cubic ordered CsMg0.5Cd0.5Br3 (space group Fm-3m, No. 225) | HSE06 | calculated band gap: 2.86 eV
rhombohedral Ge3As2Te3 (space group R3m, No. 160) | r2SCAN+D4 | calculated band gap: 0.00 eV
AlOBr (space group Pmmn) | HSE06+D3 | calculated band gap: 5.68 eV
orthorhombic La2SnS5 (space group Pbam, No. 55) | HSE06 | calculated band gap: 0.58 eV
NaCl-type gallium nitride | HSE06 | calculated band gap: 1.95 eV [experiment: GaN (P63mc): band gap = 3.45 eV (298 K, direct)]
monoclinic Er3Ni2Al2Si2 (space group Pm, No. 6) | r2SCAN (remark: 4f levels left out) | calculated band gap: 0.00 eV
monoclinic Cs3Cd2F7 (space group P21/m, No. 11) | HSE06 | calculated band gap: 6.21 eV
hexagonal NaSnP (space group P63mc, No. 186) | GW (G0W0@HSE06) | calculated band gap: 1.36 eV [experiment: band gap = 0.95 eV (powder, diffuse reflectance)]
triclinic Cu2PdCl4 (space group P1, No. 1), spin-unpolarized | HSEsol | calculated band gap: 1.54 eV
NaReO4 (space group I41/a) | HSE06 | calculated band gap: 5.04 eV
trigonal CsPb2F5 (space group P-3m1, No. 164) | HSE06 | calculated band gap: 5.01 eV
orthorhombic Ca2SiSe4 (space group Pnma, No. 62) | HSEsol | calculated band gap: 3.41 eV
monoclinic RbBiHf2O6 (space group Cm, No. 8) | HSEsol | calculated band gap: 5.06 eV
tetragonal BeSi4As2 (space group I41/amd, No. 141) | HSE06 | calculated band gap: 1.01 eV
LaMoSbO6 (space group P-421m) | HSE06 | calculated band gap: 4.01 eV
RbMn2AlO6 (space group P2/m) | HSE06 | calculated band gap: 3.73 eV